DFT results

1. cubic CdSe (space group #216): MS2 volume 28.5 Å3/atom; vs lab value: CdSe (P63mc): volume 28.05 Å³/atom (diffraction)
2. InGa7Se8 (space group P3m1): PET-OMAD-S+D3(BJ) (machine-learned potential) volume 23.4 Å3/atom